Calculated properties

grumiplucite (Bi$_{2}$HgS$_{4}$) by DFT-r2SCAN => volume 26.2 Å³ per atom [experimental value: volume 25.32 Å³/atom (diffraction)]
BaFe$_{2}$OSe$_{2}$ (P4/mmm) by DFT-r2SCAN => volume 19.8 Å³ per atom
TiTaC$_{2}$ (P6$_{3}$/mmc) by DFT-r2SCAN => volume 10.8 Å³ per atom
(C$_{2}$H$_{4}$O)(Br$_{2}$) (P-1) by r2SCAN+D4 => volume 15.0 Å³ per atom
ordered Tm$_{2}$Se$_{0.5}$S$_{2.5}$ (P1) by DFT-r2SCAN => volume 25.6 Å³ per atom
Ca$_{3}$ScAs$_{3}$ (R3c) by DFT-r2SCAN => volume 23.8 Å³ per atom
KAg$_{2}$VSe$_{4}$ (I-42m) by DFT-PBE => volume 27.9 Å³ per atom
SrMn(AsO$_{4}$)$_{2}$ (P-3) by r2SCAN+U => volume 12.7 Å³ per atom